Calculated properties

1. hexagonal Hf2S [P63/mmc]: PBEsol formation energy per atom -1.12 eV per atom
2. ScAlN2 [Pna21], (010) surface, 13.7 Å film: BLYP (remark: doubtful: it includes the strain energy of another functional's geometry) E_surf 1.52 J m⁻²
3. Sn4S7Se [Cm], sheet, 2 layers: PBE+D3(BJ) cleavage energy E_cl 0.34 J m⁻²
4. trigonal TaNb3Cr8 [P3m1]: r2SCAN density of states N(E) averaged over approximately E_F ± 0.4 eV 0.921 states/eV per atom, mixing enthalpy with respect to P63/mmc TaCr2 and P63/mmc NbCr2 0.158 meV/atom
5. trigonal W3MoS3Se5 [P3m1], iodine-on-selenium substitution (ISe) (site 4 of 5), sublattice concentration 1/15: PBE (remark: doubtful: it includes the strain energy of another functional's geometry) substitutional energy 2.18 eV
6. trigonal Si6GeC5 [P31m], neutral hydrogen interstitial (H_i), simulation box of 36 atoms: PBE theoretical maximum gap around the Fermi energy 0.650 eV, theoretical ε(lowest unoccupied) − ε(highest occupied) 0.000 eV
7. cubic Cs2TeI6 [Fm-3m], (111) surface plane, 13.4-Å-thick slab: LDA electron affinity χ 4.53 eV
8. tetragonal Li3Cl2I [I4/mmm], (100) surface plane, 11.6-Å-thick slab: PBEsol E_surf 0.18 J m⁻²
9. monoclinic Ga3Te2Se [Cm]: PBE0@PBE theoretical bandgap 1.90 eV [experiment: Ga3Te2Se (alloy, C2/m): band gap 1.78 eV (nanostructure, room-temperature photoluminescence)]
10. GaAl2Sb2As [Imm2]: HSE06@PBE theoretical bandgap 1.15 eV
11. monoclinic GeSiO4 [P21/c]: PBEsol conduction-band effective mass 0.36 m_e
12. tetragonal MgCr2O4 [I41/amd], neutral magnesium vacancy (VMg), vs. pure elements, 28 atoms/cell: PBE ΔE_f 5.14 eV
13. hexagonal TiIn [P-6m2], (11-20) surface plane, 4.6-Å-thick slab: PBEsol vacuum work function 3.97 eV
14. ScAlO3 perovskite, hafnium-on-scandium substitution (HfSc), 25% Hf doping: PBE (remark: doubtful: the moment doesn't fit the electron count, so bands are partly filled on this k-mesh) total spin magnetic moment of the cell 0.548 μB, largest local spin magnetic moment μ_spin 0.290 μB
15. cubic BaB6 [Pm-3m], strontium-on-barium substitution (SrBa), sublattice concentration 1/4: PBE+D3(BJ) (remark: doubtful: it includes the strain energy of another functional's geometry) substitutional energy -0.13 eV
16. rhombohedral BiSbSe2Te [R3m], nanosheet, 1L nanosheet: r2SCAN+D3(BJ) mean nearest-neighbor separation 2.896 Å, distance between the outermost atomic planes 7.216 Å, cell parameter a 4.155 Å